Computed values

## TaW (B2) at W richness 0.4
DFT-PBE results
average surface energy per unit area: 2.59 J m-2
work function spread: 450 meV
average surface stress: 1.59 N/m

## InP (dopant: Cd, doping level: 1×10¹⁴/cm³, strain: +0.52%)
effective-mass theory with HSE06 parameters and dopant level results
binding energy: 40.4 meV
RMS radius: 2.52 nm

## Cd1 Gd2 Mg2 Ni2 (No. 65)
DFT-r2SCAN results
volume: 21 Å³/atom

## Ba1 Co4 Hf1 P4 (No. 123)
DFT-r2SCAN results
remark: the magnetic order is undecided
maximum local moment m_max: 0.64 μB
saturation magnetic polarisation Js: 0.00 T
magnitude of the spin polarisation of the Fermi-level density of states: 0.0 %
magnetic energy difference ΔE = E_other − EFM (lowest-energy other order): -1 meV per magnetic atom

## BaCaSiS4 (Pnma)
an estimate of Eu²⁺'s light (r2SCAN+U ΔSCF and a learned potential's force constants, scaled to measurement) results
estimated Eu²⁺ 5d–4f emission energy: 2.43 eV

## BP, doped with 10^18 cm⁻³ Be, grown at 1100 °C with anion share 0 and 10^−3 bar of hydrogen, annealed at 575 °C
VASP (PBEsol) results
log₁₀ of the valence-band hole concentration in cm⁻³: 17.83
acceptor transition level relative to the VBM: 0.0710 eV
chemical potential excess over saturation: -0.577 eV

## GaP with 37% GaAs, doped with 10^19.15 cm⁻³ Be, grown at 950 °C with anion share 0.4
HSE (33% exact exchange) defect and phase energies in mass action results
chemical potential excess over saturation: -0.214 eV

## Ge1 Pr1 Ru1 (No. 129)
DFT-r2SCAN results
remark: 4f levels left out
calculated band gap: 0.0 eV

## Si: silicon with 1 P added and 3 Si removed, in charge state −1, structure 756b49
Our DFT code (PBEsol) results
total energy change from the initial state: -0.46 eV

## Cl4 Sr11 Te9 (No. 166)
r2SCAN+rVV10 results
heat of formation: -2.3 eV atom⁻¹

## Ag1 Ba1 Sb1 (No. 194)
r2SCAN+rVV10 results
heat of formation: -0.9 eV atom⁻¹

## La2 Na3 Th1 (No. 164)
DFT-r2SCAN results
volume: 36 Å³/atom

## Ge co-doped with Ga (10^19.84 cm⁻³) and Sn (10^20.7 cm⁻³) and grown at 820 °C
VASP (PBEsol with hybrid band edges) results
log₁₀ of the valence-band hole concentration in cm⁻³: 19.84
log₁₀(compensating charge density/cm⁻³): 12.32
chemical potential excess over saturation: -0.189 eV

## diamond (111) terminated with 2/3 H and 1/3 NH2 under +3% strain
DFT-HSE06 results
ionisation energy: 4.06 eV
vacuum level relative to the conduction band minimum: -1.07 eV

## ZnSe on Ga3InAs4 (ε = −0.5%) with cation-first stacking
VASP (PBE) results
remark: positive if it keeps its carrier in the second material
valence band offset (VBO): 0.959 eV
offset between the conduction band minima: 0.0977 eV

## K1 Te2 Y1 (No. 166), Sb dopant on a Te site
r2SCAN+rVV10, against HSE06's band edges results
donor ionization energy ΔED from the conduction band edge: 1.97 eV
acceptor ionization energy of the dopant: 0.69 eV
distance of the deepest charge transition level from the closer band edge: 0.69 eV

## bowieite (Rh2S3)
DFT-r2SCAN results
volume: 16 Å³/atom
experiment: volume 15.54 Å³/atom (diffraction)

## SiC: 4H-SiC with 3 Si added and 2 C removed, structure bea9c8
DFT-r2SCAN results
total energy change from the initial state: -2.06 eV

## 1.15 µm of AlAs, doped to 1e15 cm⁻³
VASP (PBE) results
remark: an upper limit
decimal logarithm of the current density due to tunnelling at breakdown: -20 A/cm²

## Hf1 Se1 Si1 (No. 129), (001)-oriented surface
r2SCAN+rVV10 results
workfunction: 4.8 eV

## TlYO2Br2 (Immm)
r2SCAN+rVV10 results
density: 5.41 g/cm^3
cohesive energy: 4.48 eV atom⁻¹

## Na2O (Fm-3m)
DFT-PBEsol results
volume: 14 Å³/atom
experiment: volume 14.25 Å³/atom (diffraction)

## BaSrAl6 (Pmma), interstitial H
DFT-r2SCAN results
binding energy Eb of one inserted H atom: 0.54 eV
V(host + one H atom) − V(host): -1.6 Å³
ΔM_tot of the cell on adding one H atom: 0.00 μB

## Al3 Co2 Ni1 (No. 63)
DFT-r2SCAN results
volume: 12 Å³/atom